According to GFN1-xTB (tight binding), wurtzite boron phosphide has a volume of 12.0 Å³/atom. As measured, BP (F-43m) has a volume of 11.68 Å³/atom (diffraction). According to CHGNet 0.3.0 (machine-learned potential), gamma-TiAl (space group P4/mmm) (at 1.5 GPa) has a volume of 16.1 Å³/atom. At the revPBE level, Bi2RuAlO6 (space group P4/mmm, no. 123) shows a volume of 12.1 Å³/atom. At the MACE-MPA-0 (machine-learned potential) level, InGa2Al3As6 (space group Pm, no. 6) shows a volume of 24.4 Å³/atom. At the EAM (force field) level, WMo2Al (space group Ama2, no. 40) (-1.2% uniaxial strain parallel to [001]) shows a volume of 16.4 Å³/atom. At the PET-MAD-S 1.6 (machine-learned potential) level, Ag2CuAl (space group I-4m2, no. 119) shows a volume of 15.1 Å³/atom. At the GGA-PBEsol level, HgAgBr2 (space group R3m, no. 160) shows a volume of 32.8 Å³/atom. According to GGA-PBEsol, PbCdGeS4 (space group I-4) (-1.2% biaxial strain in the (001) plane) has a volume of 27.2 Å³/atom. According to GFN1-xTB (tight binding), NbSSe (space group P-3m1) has a volume of 17.1 Å³/atom. At the PBE+D3(BJ) level, γ-gallium selenide (space group R3m, no. 160) (-3% (0001) biaxial strain) shows a volume of 23.4 Å³/atom. In experiments on unstrained GaSe (P63/mmc), the volume is 24.13 Å³/atom (diffraction). According to GGA-PBEsol, CrMoN2 (space group Cm, no. 8) (+1.2% (100) biaxial strain) has a volume of 9.1 Å³/atom. According to r²SCAN, cadmium sulphide (space group P63mc, no. 186) has a volume of 25.5 Å³/atom. In experiments on CdS (F-43m), the volume is 24.81 Å³/atom (diffraction). At the PET-OMAD-S (machine-learned potential) level, gallium arsenide (space group P63/mmc, no. 194) shows a volume of 19.0 Å³/atom. Experimentally, GaAs (F-43m) has a volume of 22.59 Å³/atom (diffraction). According to r²SCAN, L12 Fe3Pt has a volume of 13.1 Å³/atom. When it is measured, the volume is 14.49 Å³/atom (diffraction). According to r²SCAN, cubic STO has a volume of 12.0 Å³/atom. As measured, it has a volume of 11.91 Å³/atom (diffraction). At the LDA level, cobalt mononitride (space group F-43m, no. 216) shows a volume of 9.1 Å³/atom.